First-principles data

When NaBrO3 (P213) is measured, the formation enthalpy is -334 kJ/mol (298 K). With DFT (LDA), we obtain for cubic NaBrO₃ (sodium bromate) (space group P2₁3, #198) an E_form of -0.82 eV/atom. With r2SCAN+rVV10, we obtain for 2D layered perovskite caesium antimony iodide an E_form of -1.03 eV/atom. Measurements on Li2SiO3 (Cmc21) find a formation enthalpy of -1648.1 kJ/mol (298 K). Calculations on orthorhombic Li₂SiO₃ (dilithium metasilicate) (space group Cmc2₁, #36) with HSE06+D3 yield an E_form of -2.72 eV/atom. Calculations on gillespite I (BaFeSi₄O₁₀) with PBE0 yield an E_form of -2.84 eV/atom. Calculations on D022 VNi₃ with HSEsol yield an E_form of -0.16 eV/atom. Experiment gives GdC2 (I4/mmm) a formation enthalpy of -25 kcal/mol (298 K). Calculations on α-gadolinium dicarbide with HSEsol yield an E_form of -0.20 eV/atom. As measured, ScRh (Pm-3m) has a formation enthalpy of -189 kJ/mol (powder, direct synthesis calorimetry). With PET-OMat (a learned potential that was trained on PBE), at its own relaxed structure and not DFT's, we obtain for CsCl-type ScRh an E_form of -1.00 eV/atom. Calculations on orthorhombic Cs₂AgVS₄ (space group Fddd, #70) with BEEF-vdW yield an E_form of -1.04 eV/atom.